HSE06 gives AlScO3 (space group R32) (+1.5% biaxial strain in the (11-20) plane) a calculated E_gap of 6.32 eV.

PBE predicts that ordered CdTe0.5Se0.5 (space group Cm) (+3% uniaxial strain along [010]) has a CBM effective mass of 0.05 m₀.

rSCAN predicts that zinc blende BiGa has a DOS within ~0.2 eV of E_F of 0.068 states/eV per atom.

LDA predicts that Pb3Ge2Te5 (space group R-3m) (+2% biaxial strain in the (10-10) plane) (remark: doubtful: the gap is so narrow that the bands may be inverted) has a CBM effective mass of 0.11 m₀.

PBE+D3(BJ) gives ordered ZrS0.5Se1.5 (space group P-3m1) a formation energy per atom of -1.42 eV per atom.

rev-vdW-DF2 gives SnTe (space group R-3m) a formation energy per atom of -0.25 eV per atom. When SnTe (Fm-3m) is measured, the formation enthalpy is -60.67 kJ/mol (298 K, mass spectrometry of the vapour).

rSCAN gives bcc W an atomic volume of 16.0 Å^3/atom. As measured, W (Im-3m) has a volume of 15.85 Å³/atom (diffraction).

PBE predicts that a sheet of CdI2 has a VBM depth below vacuum of 6.42 eV.

PET-MAD-S 1.6 (machine-learned potential) gives rock salt SrSe (space group Fm-3m) (+3% biaxial strain in the (001) plane) a strain energy of 17.49 meV per atom and a mean in-plane normal stress in the tension-positive convention of 2.799 GPa.

PBEsol predicts that FeCoB (space group Ima2) (+0.8% biaxial strain in the (001) plane) has a DOS within ~0.2 eV of E_F of 0.733 states/eV per atom, a spin polarisation in the vicinity of the Fermi level of -25.50 %, a largest single-site spin moment (m_max) of 1.968 μ_B, a strain energy of 1.517 meV per atom and a mean in-plane normal stress in the tension-positive convention of 3.611 GPa.

PET-OMat-S (machine-learned potential) gives RuNiSi2 (space group Pmn21) a G_VRH of 96.27 GPa, an isotropic Young's modulus in the Voigt–Reuss–Hill (VRH) scheme of 247.2 GPa, a Hill-averaged Poisson ratio of 0.284, a polycrystalline longitudinal elastic wave velocity v_l of 6.793 km/s, a transverse elastic wave velocity in the polycrystal of 3.734 km/s and an elastic-constant Debye temperature T_D of 527.2 K.

MACE-MPA-0 (machine-learned potential) gives CoNaO2 (space group Pmmn) (remark: doubtful: it relaxed to a cell whose proportions differ from the given one's by over 8%) an atomic volume of 10.7 Å^3/atom.

PBE gives NbV3C4 (space group P4/mmm) (on the lattice of Ta3NbC4) a calculated E_gap of 0.00 eV.

SevenNet-0 (machine-learned potential) gives W2TiTa (space group P2/m) a formation energy per atom of -0.18 eV per atom.

PBE predicts that TiSiC2 (space group P-4m2) has a calculated smallest direct gap of 0.445 eV.

PBEsol gives wurtzite AlN (space group P63mc) (+1.5% uniaxial strain along [11-20], other dimensions held) a mean NN distance of 1.899 Å, a shortest Al–neighbor distance in the first coordination shell of 1.899 Å and a longest Al–neighbour distance in the first coordination sphere of 1.910 Å.

r2SCAN predicts that Cd4SeTe3 (space group P3m1) has a minimum optical phonon frequency ω_min at the Γ point (imaginary modes negative) of 24.23 cm^-1.

PBE+D3(BJ) gives ReSeTe (space group P-6m2) a formation energy per atom of 0.07 eV per atom.

MACE-MPA-0 (machine-learned potential) gives CoPd2Pt (space group Cm) a G_VRH of 72.65 GPa, an isotropic Young's modulus in the Voigt–Reuss–Hill (VRH) scheme of 193.3 GPa, a Hill-averaged Poisson ratio of 0.330, a polycrystalline longitudinal elastic wave velocity v_l of 4.641 km/s, a transverse elastic wave velocity in the polycrystal of 2.337 km/s and an elastic-constant Debye temperature T_D of 319.4 K.

HSE06 gives ordered Mg0.5Cd0.5F2 (space group Cmmm) (+3% biaxial strain in the (010) plane, other dimensions held) a calculated smallest direct gap of 6.394 eV.

PBE predicts that a 2D form of ordered Zr0.5Ti0.5SSe (+1% uniaxial strain in its plane, at right angles to a shortest lattice vector) has a VBM depth below vacuum of 5.64 eV.

MACE-MPA-0 (machine-learned potential) predicts that TiSnPb2O6 (space group Imm2) (remark: without LO-TO splitting) has a highest optical phonon frequency at Γ of 721 cm^-1.

PBEsol gives HfSn3O8 (space group Cm) (on the lattice of HfTi3O8) a calculated E_gap of 2.67 eV.

HSE06@PBE predicts that B2AlSb3 (space group Imm2) has a calculated smallest direct gap of 1.082 eV.

RPBE gives rock-salt RbI (space group Fm-3m) a calculated smallest direct gap of 3.865 eV. Experimentally, RbI (Fm-3m) has a band gap of 6.15 eV (NaCl structure).

PBE+D3(BJ) gives WReS2Se2 (space group P-6m2) (at 2 GPa) a net spin moment of 0.08 μ_B/atom.

PBEsol gives Al6MoTi (space group P4/mmm) (-3.6% biaxial strain in the (001) plane) a DOS within ~0.2 eV of E_F of 0.292 states/eV per atom, a strain energy of 42.70 meV per atom and a mean in-plane normal stress in the tension-positive convention of -13.46 GPa.

PBE0 predicts that ordered Hf0.75Ti0.25O2 (space group P-4m2) has a calculated smallest direct gap of 4.479 eV.

PBEsol gives Hf2GeSiO8 (space group I-4) (+2% biaxial strain in the (100) plane) a CBM effective mass of 1.11 m₀.

TPSS predicts that ordered PbHf0.5Ti0.5O3 (space group P4mm) has a hole effective mass (harmonic mean over directions) of 0.521 m₀.

SevenNet-0 (machine-learned potential) gives ordered Sn0.5Ge0.5Se0.5S1.5 (space group P1) an atomic volume of 28.8 Å^3/atom.

MACE-MPA-0 (machine-learned potential) gives TiSi (space group Cmmm) an atomic volume of 14.4 Å^3/atom.